Computed values

Q: What does DFT-HSE06 give for SnSi₅C₆ (space group P31m) (remark: doubtful: it includes the strain energy of another functional's geometry)?
A: The formation energy is -0.09 eV/atom.

Task: estimate the DFT-PBEsol result for YAlF₆ (space group Fm-3m) (under biaxial strain of +1.5% in the (001) plane) (remark: without LO-TO splitting).
Answer: highest-frequency Γ mode without LO–TO splitting 624 cm^-1

Q: What does DFT-PBEsol give for Mg₂LaTaO₆ (space group R-3) (remark: without LO-TO splitting)?
A: The highest-frequency Γ mode without LO–TO splitting is 761 cm^-1.

Task: estimate the WC result for HfIr₂B₂ (space group I4/mmm) (at the lattice parameters of HfCo₂B₂).
Answer: DOS within ~0.2 eV of EF 0.377 states/eV per atom

Task: estimate the DFT-HSE06 result for Pb₂Nb₂O₇ (space group Cmc2₁) (remark: doubtful: two programs disagree under PBEsol).
Answer: lattice parameter b 27.09 angstrom

Q: What does PET-OMat-S (machine-learned potential) give for Li₂BeSiTe₄ (space group I-4) (remark: without LO-TO splitting)?
A: The highest-frequency Γ mode without LO–TO splitting is 439 cm^-1.

Task: estimate the PET-OMAD-S (machine-learned potential) result for CuBS₂ (space group I-42d) (under biaxial strain of +2.25% in the (100) plane).
Answer: V/N 14.1 Å³ per atom

Q: What does r²SCAN+rVV10 give for 2H-MoTe₂ (uniaxially strained by -0.5% along [11-20]) (remark: without LO-TO splitting)?
A: The highest-frequency Γ mode without LO–TO splitting is 293 cm^-1.
When unstrained MoTe2 (P63/mmc) is measured, the highest zone-centre phonon is 290 cm⁻¹ (micro-Raman).

Q: What does DFT (LDA) give for RbKNaBi (space group F-43m) (remark: without LO-TO splitting)?
A: The highest-frequency Γ mode without LO–TO splitting is 127 cm^-1.

Q: What does MS2 give for L12 Ag₃In?
A: The DOS within ~0.2 eV of EF is 0.286 states/eV per atom and the average Fermi velocity is 12.52 10⁵ m/s.

Q: What does rSCAN give for YTiC (space group P4/nmm)?
A: The DOS within ~0.2 eV of EF is 0.735 states/eV per atom.

Task: estimate the DFT-HSE06 result for Li2AlGaI8 (space group C2) (-1.5% uniaxial strain along [001]).
Answer: computed minimum direct band gap 3.803 eV

Task: estimate the DFT-PBEsol result for NaScS₂O₈ (space group P-3m1) (remark: without LO-TO splitting).
Answer: highest-frequency Γ mode without LO–TO splitting 1248 cm^-1

Q: What does HSE06+D3(BJ) give for 4H-SnS2 (space group P63mc) (+2% biaxial strain in the (0001) plane, other dimensions held)?
A: The computed Eg is 2.07 eV.
Measurements on unstrained SnS2 (4-layer polytype, P63mc) find a band gap of 2.22 eV (optical absorption).

Task: estimate the SevenNet-0 (machine-learned potential) result for LiSrCuF6 (space group P312) (+2.25% uniaxial strain along [1-100], other dimensions held).
Answer: E_strain 1.479 meV/atom and tension-positive uniaxial stress 1.477 GPa

Q: What does DFT-r2SCAN give for Ga₄Al₂N₄SbP (space group Cm) (under biaxial strain of +1.5% in the (100) plane)?
A: The DOS within ~0.4 eV of EF is 0.081 states/eV per atom, the E_strain is 6.144 meV/atom and the average of the two in-plane principal stresses (tension taken as positive) is 4.337 GPa.

Task: estimate the DFT (LDA) result for ordered Ga₀.₇₅Al₀.₂₅Sb (space group Amm2) (uniaxially strained by -1.2% along [001]) (remark: doubtful: the gap is so narrow that the bands may be crossed or inverted).
Answer: computed Eg 0.02 eV

Task: estimate the PBEsol+SOC result for MoAs₂ (space group Pa-3).
Answer: DOS within ~0.4 eV of EF 0.831 states/eV per atom, maximum spin magnetic moment on a single atom 1.852 μB and largest magnitude of the atomic orbital moment μL 0.041 μB

Q: What does TM give for Sc₆Al₂NO (space group Fm-3m)?
A: The V/N is 16.9 Å³ per atom.

Task: estimate the DFT-r2SCAN result for Be₂CdSSe₂ (space group Cmc2₁).
Answer: electron effective mass m* 0.28 mₑ

Q: What does rVV10 give for W₃SnS₆Se₂ (space group P3m1) (remark: without LO-TO splitting)?
A: The highest-frequency Γ mode without LO–TO splitting is 392 cm^-1.

Task: estimate the DFT-PBEsol result for Co₂B (space group C2/m).
Answer: lowest zone-center optical phonon frequency (negative if imaginary) 194.4 cm^-1

Q: What does mTASK give for Sr₃Bi₂Se₄Te₂ (space group R-3m)?
A: The reciprocal of the direction-averaged inverse hole effective mass is 0.673 mₑ.

Q: What does LMBJ give for BeHgCdO3 (space group Imm2)?
A: The electron effective mass m* is 0.27 mₑ.